When Ga2FeSe4 (I-42m) is calculated with DFT-PBEsol, the ρ is 5.208 g/cm^3, the average nearest-neighbor distance ⟨dNN⟩ is 2.395 angstrom, the cell parameter a is 5.403 angstrom, the c-axis length is 11.16 angstrom and the mean distance d_avg of the 4 nearest atoms from the Fe site is 2.380 angstrom.
We ran DFT-HSE06 on SiGe (P2_1) (-3% uniaxial strain along [100], other dimensions held) and found that its calculated band gap Eg is 1.26 eV. When Si0.5Ge0.5 (alloy, amorphous) is measured, the optical gap is 1.43 eV (film, hydrogenated a-Si,Ge:H, about 50 at.% Ge, magnetron sputtered, Tauc plot).
We ran DFT-r2SCAN on AlB2N2P (I-4m2) (+1.5% uniaxial strain along [001]) and found that its cell parameter a is 2.969 angstrom, its c-axis length is 12.82 angstrom, its ρ is 3.161 g/cm^3, its average nearest-neighbor distance ⟨dNN⟩ is 1.777 angstrom, its shortest bond length from B to its first coordination sphere is 1.721 angstrom and its maximum first-shell B–neighbour separation r_max is 1.910 angstrom.
We ran DFT-r2SCAN on GaIn3As4 (P-3m1) and found that its cell parameter a is 3.915 angstrom, its c-axis length is 13.39 angstrom, its ρ is 6.667 g/cm^3, its average nearest-neighbor distance ⟨dNN⟩ is 2.791 angstrom, its shortest bond length from In to its first coordination sphere is 2.838 angstrom and its maximum first-shell In–neighbour separation r_max is 2.865 angstrom.
When CsNaZn2P2 (P-3m1) is calculated with DFT-r2SCAN, the directionally averaged hole effective mass (harmonic mean) is 0.233 m_0.
We ran DFT-r2SCAN on ZnMgO2 (Cmmm) (at 3 GPa) and found that its V/N is 12.1 Å^3/atom.
When Mo3Ta2Nb (Amm2) is calculated with HISS, the V/N is 16.5 Å^3/atom.
We ran DFT-r2SCAN on ZnTiZr (P4/nmm) and found that its ρ is 6.239 g/cm^3, its average nearest-neighbor distance ⟨dNN⟩ is 2.800 angstrom, its cell parameter a is 3.128 angstrom, its c-axis length is 11.12 angstrom and its mean distance d_avg of the 13 nearest atoms from the Zn site is 2.964 angstrom.
When Al4InSbAs4 (Imm2) (+1.5% biaxial strain in the (001) plane) is calculated with TM, the calculated minimum vertical band gap is 1.054 eV.
When TeSbI (P3m1) is calculated with vdW-DF3-opt1, the formation energy from the elements is -0.40 eV atom⁻¹. Measurements on TeSbI (C2/m) find a formation enthalpy of -55.9 kJ/mol, or -0.193 eV per atom (at 298 K, by electromotive force measurements).
We ran DFT-PBEsol on RhRu2ScB2 (Cmmm) and found that its lowest optical-branch frequency at the BZ center (negative for an imaginary mode) is -40.59 1/cm.
When Zn2SrTeO6 (R-3) is calculated with DD-r2SCANH, the calculated minimum vertical band gap is 5.926 eV.